Computed values

At the r²SCAN level, NiTiO₃ (space group No. 12) shows a mean atomic volume of 11.1 A^3/atom. When NiTiO3 (R-3) is measured, the volume is 10.08 Å³/atom (diffraction).